Calculated properties

MACE-MPA-0 (machine-learned potential) predicts that gold(I) sulfide (Pn-3m) ((001) biaxial strain, ε = -1%) has a cell volume per atom of 25.1 Å³ per atom. Experiment gives unstrained Au2S (Pn-3m) a volume of 21.09 Å³/atom (diffraction). PBE+D4 gives AuGa2 (Fm-3m) a cell volume per atom of 18.9 Å³ per atom. As measured, it has a volume of 18.57 Å³/atom (diffraction). DFT-PBE predicts that zircon-type LuVO4 (I41/amd) has a cell volume per atom of 13.1 Å³ per atom. When LuVO4 (I41/amd) is measured, the volume is 12.80 Å³/atom (298 K, diffraction). DFT (r2SCAN) gives TaWGe4 (P4/mmm) a cell volume per atom of 15.5 Å³ per atom. non-SCC DFTB (tight binding) gives cubic boron nitride ((111) biaxial strain, ε = +1%) a cell volume per atom of 6.5 Å³ per atom. When unstrained BN (F-43m) is measured, the volume is 5.91 Å³/atom (diffraction). PET-OMat-S (machine-learned potential) gives zinc-blende ZnSe (F-43m) (at 4 GPa) a cell volume per atom of 22.2 Å³ per atom. In the lab, ZnSe (F-43m) at ambient pressure shows a volume of 22.76 Å³/atom (diffraction). DFT (r2SCAN) gives LuAuGe (P63mc) (at 4 GPa) a cell volume per atom of 19.2 Å³ per atom. Experiment gives LuAuGe (P63mc) at ambient pressure a volume of 19.68 Å³/atom (diffraction). DFT-PBEsol gives cubic potassium zinc fluoride a cell volume per atom of 13.3 Å³ per atom. In experiments on it, the volume is 13.29 Å³/atom (diffraction). PET-MAD-S 1.6 (machine-learned potential) gives 3C-silicon carbide (F-43m) (pressure: 15 GPa) a cell volume per atom of 9.7 Å³ per atom. When SiC (F-43m) at ambient pressure is measured, the volume is 10.35 Å³/atom (diffraction). DFT-PBEsol predicts that chalcopyrite copper aluminum diselenide has a cell volume per atom of 21.3 Å³ per atom. Measurements on it find a volume of 21.54 Å³/atom (diffraction). AM05 predicts that sodium chloride has a cell volume per atom of 23.0 Å³ per atom. In the lab, it shows a volume of 22.42 Å³/atom (295 K, diffraction). DFT-PBEsol gives CaZn2O3 (I4/mmm) a cell volume per atom of 11.1 Å³ per atom. DFT (r2SCAN) gives HfMoCO (P3m1) a cell volume per atom of 11.4 Å³ per atom. DFT (r2SCAN) gives CuZnN (F-43m) a cell volume per atom of 10.9 Å³ per atom. DFT (r2SCAN) gives Be2Ge (Fm-3m) a cell volume per atom of 12.9 Å³ per atom. PET-OMAD-S (machine-learned potential) predicts that PbHg2 (P6/mmm) has a cell volume per atom of 25.2 Å³ per atom.